Calculated properties

| formula | space group | system | method | remark | result | measured |
|---|---|---|---|---|---|---|
| rock salt silicon carbide | Fm-3m, no. 225 | - | GGA-PBE | doubtful | density of states N(E) averaged over approximately E_F ± 0.4 eV 0.129 states/eV per atom | - |
| MoRu2Ir2Al4 | P3m1, no. 156 | neutral Ru antisite on the Ir site (Ru_Ir) (next to 7 Al and 1 Ru), supercell size: 36 atoms | LDA | - | density of states N(E) averaged over approximately E_F ± 0.4 eV 0.747 states/eV per atom | - |
| Al2B2P3N | Fmm2, no. 42 | - | PET-OMat-S (machine-learned potential) | - | transverse acoustic velocity v_T in polycrystalline form 5.454 km s⁻¹; Debye temperature from elastic constants 753.9 K | - |
| Si6C5Ge | P1, no. 1 | - | rVV10 | - | density of states N(E) averaged over approximately E_F ± 0.4 eV 0.083 states/eV per atom | - |
| In3GaN4 | Pm | - | LDA | doubtful: the gap is so narrow that the bands may be crossed or inverted | theoretical bandgap energy 0.1 eV | - |
| eta-AuSn4 | Ccce, no. 68 | - | GGA-PBE | - | atomic volume 26 Å^3/atom | AuSn4 (Aea2): volume 24.84 Å³/atom (diffraction) |
| 1T-platinum diselenide | - | 2D sheet, 5-layer | PBE+D3(BJ) | - | density of states N(E) averaged over approximately E_F ± 0.2 eV 0.210 states/eV per atom | - |
| SbNbS4 | P3m1, no. 156 | Mo-on-Nb substitution (Mo_Nb), 1/4 substitution | PBE+D3(BJ) | - | density of states N(E) averaged over approximately E_F ± 0.4 eV 0.477 states/eV per atom | - |
| In2GaAlAs4 | Cm | (010) surface, 4.2 Å film | GGA-PBEsol | - | VBM depth below vacuum 5.3 eV | - |
| LaOs2Si2 | I4/mmm, no. 139 | - | r2SCAN+rVV10 | - | density of states N(E) averaged over approximately E_F ± 0.2 eV 0.450 states/eV per atom | - |
| CdZnTe2 | P3m1, no. 156 | Al-on-Cd substitution (Al_Cd) (site 3 of 3), 1/9 substitution | GGA-PBEsol | - | a-axis lattice constant 4.446 angstrom; cell parameter along the c axis 21.80 angstrom; mean distance between the dopant and its 4 nearest neighbours 2.655 angstrom; relative change in volume per atom 0.131 % | - |
| alpha-titanium | P6_3/mmc, no. 194 | neutral O interstitial (O_i), supercell size: 36 atoms | r²SCAN | - | largest displacement magnitude among host-lattice atoms 0.040 angstrom | - |